DFT results

GFN1-xTB (tight binding) predicts that tetragonal ordered AlP₀.₅As₀.₅ (P4̄m2) has a cell volume per atom of 21 Å^3/atom.
PBE+U+D3(BJ)-ATM gives rhombohedral ordered Mg₀.₅Zn₀.₅O (R3̄m) (-1.5% [0001] uniaxial strain) (remark: without LO-TO splitting) a highest optical phonon frequency at Γ of 544 cm⁻¹.
r2SCAN meta-GGA predicts that monoclinic CaCdBr₄ (C2/m) (remark: doubtful: it includes the strain energy of another functional's geometry) has a formation energy per atom of -1.8 eV per atom.
revTPSS predicts that a sheet of Ga2SeS (+2% uniaxial strain along a shortest lattice vector) has an average electron effective mass of 0.19 m_e.
HSE06 hybrid DFT gives a 2D sheet of Cd₂ZnCl₆ (under an in-plane biaxial strain of +2.4%) a calculated minimum direct band gap of 5.754 eV.
RPBE predicts that hexagonal niobium mononitride (P6₃mc) has a density of electronic states g(E) within roughly 0.2 eV on either side of the Fermi level of 0.287 states/eV per atom and an average vF of 3.158 10⁵ m/s.
DFT (PBEsol) gives tetragonal copper silver sulfide (P4/nmm) (under biaxial strain of +1.2% in the (100) plane) an E_strained − E_unstrained of 1.513 meV per atom and a mean in-plane stress σ∥ (positive = tensile) of 1.364 GPa.
DFT-LDA predicts that hexagonal WTiS₂Te₂ (P6̄m2) has a formation energy per atom of -0.7 eV per atom.
rSCAN predicts that a 2D sheet of stannous oxide (under an in-plane biaxial strain of +2.4%) has an ionization potential of 5.7 eV.
r2SCAN meta-GGA predicts that nickel has a density of electronic states g(E) within roughly 0.2 eV on either side of the Fermi level of 1.274 states/eV per atom, an average vF of 3.436 10⁵ m/s, an electron spin polarization in an energy window around EF of -77.55 % and a maximum local spin moment of 0.738 μB. Measurements on it find an ordered moment of 0.6 μB (for Ni, reduced to saturation at 0 K).
DFT (PBEsol) gives orthorhombic Si₅C₃Ge₂ (Imm2) (under biaxial strain of +2% in the (001) plane) a cell volume per atom of 14 Å^3/atom.
r2SCAN meta-GGA predicts that orthorhombic Fe₂Pb₂O₇ (Ima2) has a maximum local spin moment of 4.000 μB.
r2SCAN meta-GGA gives rutile germanium oxide (P4₂/mnm) (under biaxial strain of +2.4% in the (001) plane) (remark: without LO-TO splitting) a highest optical phonon frequency at Γ of 812 cm⁻¹. Experiment gives unstrained GeO2 (rutile-type, P42/mnm) a highest zone-centre phonon of 873 cm⁻¹ (300 K, micro-Raman spectroscopy).
rev-vdW-DF2 gives hexagonal WReTe₄ (P6̄m2) a density of electronic states g(E) within roughly 0.2 eV on either side of the Fermi level of 0.577 states/eV per atom, an electron spin polarization in an energy window around EF of 16.68 % and a maximum local spin moment of 0.384 μB.
PET-MAD-S 1.6 (machine-learned potential) gives tetragonal MgCu₂SnTe₄ (I4̄) a G_Hill of 16.84 GPa, an E_VRH of 44.95 GPa, a single-crystal elastic constant C11 of 58.43 GPa, a single-crystal elastic constant C12 of 38.77 GPa, a single-crystal elastic constant C13 of 39.14 GPa and a single-crystal elastic constant C33 of 57.61 GPa.
r2SCAN meta-GGA predicts that PtNi7Ge7Si (Cm) has a cell volume per atom of 14 Å^3/atom.